Within DFT (PBEsol), H substituting for O (3-fold site) in monoclinic ZrO2 (P21/c) (1 in 16) is found to have a lattice constant a of 5.132 Å, a lattice constant b of 5.201 Å, a lattice constant c of 5.307 Å, a mean distance from the doped site to its 3 nearest neighbours of 2.131 Å and a change in volume per atom of -0.137 %.
Within r²SCAN+D3(BJ), gallium replacing cadmium in Cd2ZnCl6 (P-3m1, no. 164) (12.5% Ga) is found to have a lattice constant a of 3.717 Å, a lattice constant c of 17.52 Å, a mean distance from the doped site to its 6 nearest neighbours of 2.591 Å and a change in volume per atom of -0.367 %.
Zirconium replacing hafnium (next to 6 C) in Hf4C3N (R-3m, no. 166) (under -0.5% of biaxial strain in the (0001) plane ({111} on the underlying cubic axes), 25% Zr) was studied in DFT (PBE), where its lattice constant a equals 3.256 Å, its lattice constant c equals 32.31 Å, its mean distance from the doped site to its 6 nearest neighbours equals 2.343 Å and its change in volume per atom equals 0.524 %.
An atomically thin sheet of ordered GeS1.5Se0.5 was studied in DFT (PBEsol), where its lattice constant a equals 3.439 Å, its lattice constant b equals 5.948 Å and its height between the outermost atoms equals 2.927 Å.
Tungsten replacing indium (site 3 of 3) in ordered In1.5Ga0.5O3 (R3, no. 146) (1 in 12) was studied in DFT (PBEsol), where its lattice constant a equals 5.398 Å, its lattice constant c equals 14.18 Å and its change in volume per atom equals 0.832 %.
Within DFT (PBE), silver replacing zinc in ordered Mg0.5Zn0.5O (P3m1, no. 156) (under +0.8% of biaxial strain in the (0001) plane, 1 in 9) is found to have a lattice constant a of 3.326 Å, a lattice constant c of 5.235 Å, a mean distance from the doped site to its 4 nearest neighbours of 2.240 Å and a change in volume per atom of 1.371 %.
Within DFT (PBEsol), MoWO5 (Pm, no. 6) is found to have a lattice constant a of 3.734 Å, a lattice constant b of 3.785 Å, a lattice constant c of 6.739 Å, a density of 6.526 g/cm³, a mean distance to the nearest neighbour of 1.897 Å and a mean distance from Mo to its 6 nearest neighbours of 1.965 Å.
silver tetrafluoroaurate (AgAuF4) (I4/mcm, no. 140) was studied in r2SCAN meta-GGA, where its lattice constant a equals 5.702 Å and its lattice constant c equals 10.77 Å. In the lab, it shows a = 5.791, c = 10.817 Å (synchrotron powder XRD).
ordered GaAs0.5Sb0.5 (P3m1, no. 156) was studied in r2SCAN meta-GGA, where its lattice constant a equals 4.163 Å and its lattice constant c equals 6.876 Å.
Within DFT (PBE), an atomically thin sheet of Sb2Se2Te is found to have a lattice constant a of 4.143 Å, a lattice constant b of 7.175 Å, a mean distance to the nearest neighbour of 2.892 Å, a height between the outermost atoms of 7.166 Å and a mean distance from Sb to its 6 nearest neighbours of 2.997 Å.
Within PBE+D3(BJ), sulfur replacing chlorine in TiAsCl (P3m1, no. 156) (under -1% of biaxial strain in the (0001) plane, 11.1% S) is found to have a lattice constant a of 3.422 Å, a lattice constant c of 5.900 Å, a mean distance from the doped site to its 3 nearest neighbours of 2.407 Å and a change in volume per atom of -0.694 %.
Within DFT (PBE), copper chromium disulfide (CuCrS2) (R3m, no. 160) is found to have a lattice constant a of 3.528 Å, a lattice constant c of 18.42 Å, a density of 4.508 g/cm³, a mean distance to the nearest neighbour of 2.301 Å and a shortest distance between two atoms of 2.217 Å. When it is measured, a = 3.482, c = 18.686 Å (diffraction).